SnGeCO6 in P312 | HSE06 hybrid DFT (remark: without LO-TO splitting) | top optical phonon 862 cm⁻¹
SnSi5 in C2/m | optB88-vdW | hole mass (harmonic mean over directions) 0.192 m_e
BaGaPdZn in R3m, no. 160 | SCAN+rVV10 | density of states within about 0.2 eV of the Fermi level 0.462 states/eV per atom | mean Fermi velocity 6.104 10⁵ m/s
4H hexagonal metallic silver, uniaxial [11-20] strain of -2.4% | HISS | theoretical band gap 0.0 eV [expt.: unstrained Ag (Fm-3m): band gap 0 eV (a metal, no gap)]